formula & symmetry & system & functional & remark & atomic volume [Å3/atom] & measured \\
\hline
CsCl-type InY & - & - & BLYP & - & 28 & volume 27.65 Å³/atom (diffraction) \\
WNb4 & R-3m, no. 166 & - & r2SCAN+SOC & - & 18 & - \\
Ge-III & - & +3% isotropic strain within the (001) plane & LAK & - & 24 & unstrained Ge (P43212): volume 20.45 Å³/atom (diffraction) \\
AlGa4N4As & I-4m2, no. 119 & external pressure of 20 GPa & PBEsol & - & 12 & - \\
Al2Se5 & I4/m & -1% uniaxial strain along [100] & PET-MAD-S 1.6 (machine-learned potential) & - & 25 & - \\
IrRbS2 & R-3m, no. 166 & - & PET-MAD-S 1.6+D3(BJ) (machine-learned potential) & - & 21 & - \\
GeGaSbSe & P3m1, no. 156 & - & PBEsol+D3(BJ) & doubtful: it relaxed to a cell whose proportions differ from the given one's by over 8% & 25 & - \\
W4Si3Ge5 & Imm2, no. 44 & external pressure of 5 GPa & HISS+SOC & - & 14 & - \\